- LiPaSe3 (C2/c, no. 15): r2SCAN+rVV10 calculated spin-orbit-corrected direct band-gap energy 1.52 eV
- CaSn2GeTe4 (P2/m, no. 10): r2SCAN+rVV10 calculated spin-orbit-corrected direct band-gap energy 0.32 eV
- KSrInTe3 (Cmcm): r2SCAN+rVV10 calculated spin-orbit-corrected direct band-gap energy 0.99 eV
- ScTiTaO6 (P42nm): r²SCAN calculated spin-orbit-corrected direct band-gap energy 2.83 eV
- K2SbClF6 (P1, no. 1): r²SCAN calculated spin-orbit-corrected direct band-gap energy 3.05 eV
- BaTaAsO6 (P312, no. 149): r²SCAN calculated spin-orbit-corrected direct band-gap energy 2.98 eV
- C14H8N6O4Pb (P2_12_12, no. 18): r2SCAN+rVV10 calculated spin-orbit-corrected direct band-gap energy 2.10 eV
- YTaO4 (P2_1/c, no. 14): r²SCAN calculated spin-orbit-corrected direct band-gap energy 4.35 eV [expt.: YTaO4 (C2/c): band gap = 5.0 eV (transmittance)]
- BaGaH4I (C2/m, no. 12): r²SCAN calculated spin-orbit-corrected direct band-gap energy 3.47 eV
- Cs6ICl5 (C2/m, no. 12): r2SCAN+rVV10 calculated spin-orbit-corrected direct band-gap energy 4.55 eV
- K2Pb3I8 (C2/m, no. 12): r2SCAN+rVV10 calculated spin-orbit-corrected direct band-gap energy 2.45 eV
- RbInI4 (R3c, no. 161): r2SCAN+rVV10 calculated spin-orbit-corrected direct band-gap energy 2.64 eV